DFT results

DFT (PBEsol) run on CO2 (P6322) (remark: without LO-TO splitting) finished: highest-frequency Γ mode without LO–TO splitting = 1346 cm^-1; vs experimental value: CO2 (alpha-CO2 (cubic), Pa-3): highest zone-centre phonon = 2344 cm⁻¹ (film, 65 K, infrared transmission spectroscopy)
PET-OMAD-S (machine-learned potential) run on Al4InAsSb4 (Imm2) (remark: without LO-TO splitting) finished: highest-frequency Γ mode without LO–TO splitting = 334 cm^-1
PET-OMat-S+D3(BJ) (machine-learned potential) run on Mg4Hg4S7Se (P3m1) (remark: without LO-TO splitting) finished: highest-frequency Γ mode without LO–TO splitting = 379 cm^-1
DFT (PBEsol) run on Mo3Ta4 (I4/mmm) (remark: without LO-TO splitting) finished: highest-frequency Γ mode without LO–TO splitting = 245 cm^-1